K₂Ag₄S₃ (C2/m) by r2SCANh => average volume per atom 22.9 Å3/atom; vs measured: volume = 22.82 Å³/atom (diffraction)
Zn₁₅CrHf₁₆O₄₈ (P1) by r2SCAN meta-GGA => average volume per atom 11.8 Å3/atom